When CsDyCdSe3 in Cmcm, orthorhombic is calculated with RPBE, the enthalpy of formation is -1.3 eV atom⁻¹.
We ran vdW-DF2 on TiB (titanium monoboride) in Pnma, orthorhombic and found that its length of lattice vector a is 6.192 Å, its b is 3.072 Å and its c lattice constant is 4.625 Å. Measurements on it find a = 6.14, b = 3.06, c = 4.57 Å (polycrystal, Debye-Scherrer X-ray powder diffraction, on the paper's own axes).
When wurtz-kesterite Li2ZnSnSe4 is calculated with rVV10, the volume is 25 Å³/atom. Experiment gives it a volume of 24.45 Å³/atom (296 K, diffraction).
We ran r²SCANh on ilmenite sodium bismuthate and found that its calculated minimum direct band gap is 2.69 eV.
We ran DD-RSH-CAM with spin-orbit coupling on orthorhombic zinc silicon nitride (structure relaxed at the r²SCAN level) and found that its calculated band-gap energy is 5.5 eV.
We ran PBE0 on Bi2Mo2O9 in P21/c, monoclinic and found that its calculated minimum direct band gap is 4.76 eV. When it is measured, the optical gap is 2.7 eV (direct transition assumed, diffuse reflectance Tauc plot).
When gamma-cesium lead iodide (structure relaxed with r2SCAN+rVV10) is calculated with DD-RSH-CAM with spin-orbit coupling, the calculated minimum direct band gap is 1.74 eV.
We ran r²SCAN+rVV10 on W18O49 in P2/m and found that its length of lattice vector a is 14.020 Å, its b is 3.780 Å, its c lattice constant is 17.688 Å and its angle between the a and c axes is 110.65 deg. When W18O49 (P2/m) is measured, a = 18.318, b = 3.783, c = 14.028 Å (diffraction structure refinement, on the paper's own axes).
When Fe2Ge3 in P-4c2 is calculated with HSE06+D3, the calculated minimum direct band gap is 0.34 eV.
When CsAg5Te3 in P42/mnm, tetragonal is calculated with r²SCANh, the enthalpy of formation is -0.4 eV atom⁻¹.
We ran PBE+D3 on Ga2SnGeS6 in Fdd2, orthorhombic (remark: D3 may have made this false; it relaxed far from the starting structure) and found that its calculated band-gap energy is 1.4 eV.
When GdFeO3-type barium zirconium sulfide is calculated with optB86b-vdW, the enthalpy of formation is -2.0 eV atom⁻¹.
We ran PBE+D3 on auricupride (Cu3Au) and found that its c33 is 211 GPa, its c44 is 83.2 GPa and its c66 is 83.2 GPa. When it is measured, the C44 is 66.3 GPa (single crystal).
We ran HSE06+D3 on rock-salt potassium fluoride and found that its volume is 18 Å³/atom. Experiment gives it a volume of 19.11 Å³/atom (diffraction).
When K2ZnSn2Se6 in P4/ncc, tetragonal is calculated with PBE0, the calculated band-gap energy is 3.3 eV. In the lab, K2ZnSn2Se6 (tetragonal) shows a band gap of 1.71 eV.
We ran revPBE on Co4Nb2O9 in P-3c1, trigonal and found that its enthalpy of formation is -1.4 eV atom⁻¹.
When HgCl in I4/mmm (on the r2SCAN+rVV10 structure) is calculated with CAM-B3LYP, the calculated minimum direct band gap is 6.58 eV.
We ran MS2 on YCu in Pm-3m and found that its length of lattice vector a is 3.454 Å. Experimentally, YCu (Pm-3m) has a = 3.476 Å (CsCl type, 298 K).
When CaMg2Bi2 in P-3m1, trigonal is calculated with HSE06, corrected for spin-orbit coupling, the calculated band-gap energy is 0.5 eV.
We ran BEEF-vdW, with its ensemble's spread on cubic perovskite calcium zirconate and found that its enthalpy of formation is -3.2 eV atom⁻¹. Experiment gives CaZrO3 (Pnma) a formation enthalpy of -1767 kJ/mol, or -3.662 eV/atom (298 K, Kubaschewski's thermochemical tables).
We ran rev-vdW-DF2 on Nb4AlC3 in P63/mmc and found that its c33 is 350 GPa, its c44 is 164 GPa and its c66 is 152 GPa.
When full-Heusler Co2TiGa is calculated with DFT-HSE06, the volume is 13 Å³/atom. As measured, Co2TiGa (Fm-3m) has a volume of 12.50 Å³/atom (diffraction).
When HgF (mercurous fluoride) in I4/mmm, tetragonal is calculated with PET-MAD (a learned potential that was trained on r²SCAN), at its own relaxed structure and not DFT's, the volume is 19 Å³/atom. Experimentally, HgF (I4/mmm) has a volume of 18.25 Å³/atom (diffraction).
We ran revPBE+D3 on Os2Si3 (osmium sesquisilicide) in Pbcn, orthorhombic and found that its enthalpy of formation is -0.6 eV atom⁻¹. When it is measured, the formation enthalpy is -49.5 kcal/mol, or -0.429 eV/atom (298 K).
We ran r²SCANh on Cs2AgBiBr6 (cesium silver bismuth bromide) in Fm-3m, cubic and found that its enthalpy of formation is -1.3 eV atom⁻¹.
We ran DFT-PBEsol on LaAl in Cmcm, orthorhombic and found that its enthalpy of formation is -0.4 eV atom⁻¹.
We ran vdW-DF3-opt2 on tetragonal SrC2 in I4/mmm and found that its length of lattice vector a is 4.060 Å and its c lattice constant is 6.768 Å. When it is measured, a = 4.11, c = 6.68 Å (tetragonal).
We ran BEEF-vdW on PbFeO(BO3) in Pnma, orthorhombic and found that its c33 is 110 GPa, its c44 is 56.8 GPa and its c66 is 30.4 GPa.
When Magnéli phase tetravanadium heptoxide is calculated with HSE06+D3, the calculated minimum direct band gap is 2.14 eV. Measurements on V4O7 (P-1) find a band gap of 0.15 eV.
We ran r²SCAN+rVV10 on zircon-type yttrium orthovanadate and found that its volume is 13 Å³/atom. In the lab, YVO4 (I41/amd) shows a volume of 13.28 Å³/atom (diffraction).
When Heusler Co2FeGa is calculated with PBE+D3, the total magnetic moment per atom is 1.3 μ_B/atom. In the lab, it shows a saturation moment per atom of 1.29 μB.
We ran DD-RSH-CAM with spin-orbit coupling on CsCl-type cesium bromide (structure relaxed with r2SCAN+rVV10) and found that its calculated band-gap energy is 7.3 eV. Experiment gives it a band gap of 7.3 eV.